Mg$_2$MnN$_2$(010) in C2/m
functional: r2SCAN+rVV10
specific surface energy: 1.15 J/m²

SrSO$_4$ in P2$_1$/c
functional: HSEsol
total magnetic moment per atom: 0.00 μB per atom

NaSc2S3 in P63/mmc, no. 194
functional: r2SCAN
bulk modulus: 67 GPa

Sr$_3$Bi$_2$Se$_6$(0001) in R$\bar{3}$m
functional: r2SCAN+rVV10
specific surface energy: 0.15 J/m²

Y$_4$ThN$_5$ in R$\bar{3}$m
functional: r2SCAN
theoretical band gap: 0.00 eV

Pr$_2$O$_2$(CN$_2$) in P$\bar{3}$m1
functional: r2SCAN
rigidity modulus: 22 GPa
Young's modulus: 62 GPa

TiNi3Cu in P-3m1
functional: r2SCAN
formation energy: -0.35 eV atom⁻¹

BaSrCaH4Br2 in P4/nmm, (104) surface
functional: r2SCAN
specific surface energy: 0.37 J/m²

ZrSe2 in P63/mmc, (0001) surface
functional: r2SCAN
ionization potential: 4.56 eV
experimental value: ZrSe2 (P-3m1): ionisation energy = 6.12 eV (single crystal, (001) face, photoemission)

Ir$_4$Si$_3$As$_2$Te$_3$(011) in P1
functional: r2SCAN+rVV10
remark: may be polar
specific surface energy: 1.40 J/m²

CaMg$_4$O$_5$ in R$\bar{3}$m
functional: HSE06
theoretical lowest direct bandgap: 6.13 eV

4H-Ag in P6$_3$/mmc
functional: r2SCAN+rVV10
weighted surface energy γ̄ (Wulff shape): 1.25 J/m²
area fraction of the dominant facet family in the Wulff shape: 42 %
particle flatness (Wulff model): 1
elongation of the Wulff shape: 1
Wadell sphericity of the Wulff polyhedron: 0.95
5 nm particle formation energy: 0.170 eV atom⁻¹
experimental value: Ag (Fm-3m): mean surface energy = 1.14 J/m²

Ti$_3$Ge(100) in I$\bar{4}$
functional: r2SCAN
specific surface energy: 1.89 J/m²

ScInO3 in Ibca
functional: r2SCAN
bulk modulus: 177 GPa

Ag$_3$BS$_3$ in R3c
functional: r2SCAN
total magnetic moment per atom: 0.00 μB per atom

YZrRh$_2$(110) in Fm$\bar{3}$m
functional: r2SCAN
specific surface energy: 1.23 J/m²

Mg$_8$Hg$_{23}$BeS$_{32}$ in P$\bar{4}$2m
functional: HSEsol
V/N: 23.9 Å³/atom

baddeleyite TiO$_2$
functional: DD-r2SCANH
bandgap difference (lowest direct − fundamental, DD-r2SCANH): 0.08 eV

Hf$_9$Ta$_7$N$_{24}$(0001) in R$\bar{3}$
functional: r2SCAN
work function Φ: 5.62 eV

BaTi$_4$O$_3$N$_3$ in I4/mmm, compare: mixture
functional: LDA against the same mixture relaxed again
LDA decomposition energy (compound minus competing-phase mixture): 72 meV atom⁻¹

ScHfN$_2$ in P$\bar{3}$m1, neutral N vacancy
functional: r2SCAN
total magnetic moment change ΔM upon vacancy formation: 0.00 μ_B

ScNi$_3$Cu$_2$(041) in Cmmm, spin polarization neglected
functional: r2SCAN
work function Φ: 4.20 eV

tetragonal SrHfO$_3$ in I4/mcm
functional: r2SCAN+U ΔSCF, scaled to measurement
est. first 4f-to-5d transition energy of Ce(III) in absorption: 3.86 eV

MgAuScO$_3$ in R3m
functional: r2SCAN for the defects, against the other code's G0W0 band edges
p-type Fermi-level pinning energy relative to the G₀W₀ valence band maximum: -0.45 eV
depth of the n-type pinning level below the G₀W₀ quasiparticle CBM: 2.75 eV